How well do first-principles methods describe K3SmAs2S8 (C2/c)?

Volume: lab: 27.49 Å³/atom (220 K, diffraction) | calculated: DFT-r2SCAN 28.14 Å³/atom; DFT-HSE06 29.1 Å³/atom; SCAN 27.77 Å³/atom; r2SCAN+D4 27.35 Å³/atom; revPBE+D3 26.42 Å³/atom; DFT-PBE 29.57 Å³/atom; DFT-PBEsol 27.37 Å³/atom; r2SCAN-L 27.84 Å³/atom; r2SCANh 28.15 Å³/atom; PBE0 29.05 Å³/atom; RPBE 32.29 Å³/atom; DFT (LDA) 25.31 Å³/atom; LAK 28.06 Å³/atom; B3LYP 30.94 Å³/atom